{"formula": "GeSiS4", "sg": "I-4", "xc": "r2SCAN meta-GGA", "hole eff. mass (directional harmonic avg.) [m0]": 1.213, "GH [GPa]": 19.10, "polycrystalline Young's modulus (Hill) [GPa]": 46.46, "elastic stiffness coefficient c11 [GPa]": 52.97, "elastic stiffness coefficient c12 [GPa]": -1.62}
{"formula": "Cu2GeS4", "sg": "I-42m", "xc": "DFT (PBEsol)", "E_f [eV per atom]": -0.2}
{"formula": "SrAsPN4", "sg": "Cc", "case": "on the lattice of CaAsPN4", "xc": "HSE06 hybrid DFT", "calculated smallest valence-to-conduction band gap at the same k-point [eV]": 5.011}
{"formula": "V3Zn6Al2Ga", "sg": "C2/m", "case": "at 8 GPa", "xc": "BEEF-vdW", "near-Fermi-level density of states (DOS, window half-width ≈ 0.4 eV) [states/eV per atom]": 0.386}
{"formula": "SrPbC4N4S4", "sg": "C2", "xc": "SevenNet-l3i5 (machine-learned potential)", "remark": "without LO-TO splitting", "highest phonon wavenumber at q = 0 (without LO–TO splitting) [cm⁻¹]": 2049}
{"formula": "Cs2I2S5O", "sg": "Cm", "xc": "DFT-LDA", "calculated bandgap [eV]": 1.0}
{"formula": "Fe2CoMn3", "sg": "P2/m", "xc": "PBEsol+SOC", "remark": "not the ground state; doubtful", "near-Fermi-level density of states (DOS, window half-width ≈ 0.2 eV) [states/eV per atom]": 1.481}
{"formula": "CaLaInSn", "sg": "F-43m", "xc": "BEEF-vdW", "atomic volume [Å3/atom]": 31}
{"formula": "HfV3CN3", "sg": "Amm2", "xc": "HSE06 hybrid DFT", "calculated bandgap [eV]": 0.0}
{"formula": "NiSi", "sg": "Pmmn", "case": "+1.12% shear strain between [001] and [010]", "observed": "NiSi (Pnma): highest zone-centre phonon = 398 cm⁻¹ (film, Raman scattering at room temperature)", "xc": "DFT (PBEsol)", "remark": "without LO-TO splitting", "highest phonon wavenumber at q = 0 (without LO–TO splitting) [cm⁻¹]": 417}
{"formula": "hexagonal TiB2", "observed": "resistivity = 9 μΩ cm (C32 hexagonal), resistivity = 6.5 μΩ cm (single crystal, along c, 293 K)", "xc": "r2SCAN meta-GGA", "remark": "doubtful: two programs disagree under PBEsol", "basal-plane ρe-ph at 300 K [μΩ-cm]": 6.286, "phonon contribution to the c-axis resistivity at 300 K [μΩ-cm]": 7.932}
{"formula": "Ni3Ga2Zn", "sg": "P-3m1", "xc": "SCAN", "E_f [eV per atom]": -0.4}